According to r2SCAN+U, Fe6Ti4O15 (space group P-1) has a magnetic moment per atom of 0.64 μB per atom.

At the r2SCAN meta-GGA level, La₃In₃Al₂ (space group Cmcm) shows a magnetic moment per atom of 0.23 μB per atom.

At the r2SCAN meta-GGA level, Cs₂ReF₇ (space group C2/c) shows a magnetic moment per atom of 0.20 μB per atom.

According to r2SCAN meta-GGA, Mn₂CoPd (space group P4/mmm) has a magnetic moment per atom of 2.31 μB per atom.

According to r2SCAN+U, Rb₂CuHgF₆ (space group I4/mmm) has a magnetic moment per atom of 0.00 μB per atom.

According to r2SCAN meta-GGA, Fe₃Co (space group Cmmm) has a magnetic moment per atom of 2.44 μB per atom. In the lab, Fe0.75Co0.25 (alloy, Im-3m) shows a saturation moment per atom of 2.45 μB (magnetization).

At the r2SCAN+U+rVV10 level, Tl2WOF5 (space group I4mm) shows a magnetic moment per atom of 0.11 μB per atom.

At the r2SCAN meta-GGA level, WFePt₂ (space group P4/mmm) shows a magnetic moment per atom of 0.00 μB per atom.

According to r2SCAN+U+rVV10, Co₂(SeO₃)Cl₂ (space group P2₁/m) has a magnetic moment per atom of 0.00 μB per atom.

At the r2SCAN+U+rVV10 level, MgTiI₄ (space group P2/m) shows a magnetic moment per atom of 0.00 μB per atom.

According to r2SCAN+rVV10, MgTi3Se6 (space group P21/m) has a magnetic moment per atom of 0.20 μB per atom.

According to r2SCAN meta-GGA, Ni₉PdSb₂ (space group P4/mmm) has a magnetic moment per atom of 0.19 μB per atom.